GdAuCu4 (F-43m)
functional: DFT-PBEsol
calculated VBM–CBM gap: 0.00 eV

Y5NiSe4 (I4/m, #87), biaxially strained by +2.4% in the (001) plane, cell otherwise fixed
functional: HISS
calculated VBM–CBM gap: 0.00 eV

NbNO2F6 (C2/m, #12)
functional: HSE06+D3(BJ)
calculated VBM–CBM gap: 5.96 eV

NbIrGa5 (P4/mmm, #123)
functional: LDA (VWN)
calculated VBM–CBM gap: 0.00 eV

ScPt5As (P4/mmm, #123), using the YPt5As cell parameters
functional: DFT-HSE06
calculated VBM–CBM gap: 0.00 eV

Rb2SnCl4I2 (I4/mmm)
functional: evGW0@r2SCAN
calculated VBM–CBM gap: 3.94 eV

α-CF4, pressure: 1 GPa
functional: HSE06+D3
calculated VBM–CBM gap: 12.11 eV

La2GeCl2 (R-3m, #166), +1.6% (0001) biaxial strain
functional: r2SCAN+D3(BJ)
calculated VBM–CBM gap: 0.70 eV

MnFe3Si4 (R3), -1.6% biaxial strain in the (0001) plane
functional: DFT-PBEsol
calculated VBM–CBM gap: 0.00 eV

LiLu2NbO6 (P21/c)
functional: DFT-HSE06
calculated VBM–CBM gap: 5.16 eV

SrCuO2 (Cmcm, #63), pressure: 15 GPa
functional: PBEsol+DMFT
calculated VBM–CBM gap: 1.47 eV
measured: SrCuO2 (Cmcm): optical gap = 1.42 eV (roughly, for light polarised along the Cu–O chains, at 300 K, by optical absorption and photoreflectance, on a single crystal)

Zn4Sn2Te3Se3 (C2/m, #12)
functional: DFT-HSE06
calculated VBM–CBM gap: 0.34 eV

C18H12N4 (P-1), at 1 GPa
functional: HISS
calculated VBM–CBM gap: 2.48 eV

BaMgAg2Ta2O8 (P-3, #147)
functional: WC
calculated VBM–CBM gap: 2.16 eV

C8H6N2O2Te4 (P-1), -1.5% biaxial strain in the (010) plane
functional: r2SCAN+D3(BJ)+SOC
calculated VBM–CBM gap: 0.00 eV

InS (Pnnm), +0.5% uniaxial strain along [001]
functional: r2SCAN50
calculated VBM–CBM gap: 4.79 eV
measured: unstrained InS (β, orthorhombic, Pnnm): band gap = 2.07 eV (indirect)

GaS (R-3m), +1.2% uniaxial strain along [11-20]
functional: r2SCAN+D3(BJ)
calculated VBM–CBM gap: 1.89 eV
measured: GaS (3-layer polytype, R-3m): band gap = 2.55 eV (film, room-temperature photoluminescence)

Y4Sb3S (Pmm2, #25), biaxially strained by +1.5% in the (100) plane, cell otherwise fixed
functional: DFT-r2SCAN
calculated VBM–CBM gap: 0.00 eV

HgMgSeTe (P-4m2, #115)
functional: LAK
calculated VBM–CBM gap: 1.02 eV

InGaCrAlO6 (R3), spins up-up-down
functional: HISS
calculated VBM–CBM gap: 5.34 eV

GaSb4P2As3 (R3m)
functional: DFT-HSE06
calculated VBM–CBM gap: 0.00 eV

FeCo4Cu3 (Pmmm, #47)
functional: r2SCAN-L
calculated VBM–CBM gap: 0.00 eV

Ta2Co2AlSb (I-42d, #122)
functional: vdW-DF2
calculated VBM–CBM gap: 0.85 eV

In5Ga3P4As4 (Cm, #8), +1% (010) biaxial strain
functional: vdW-DF
calculated VBM–CBM gap: 0.17 eV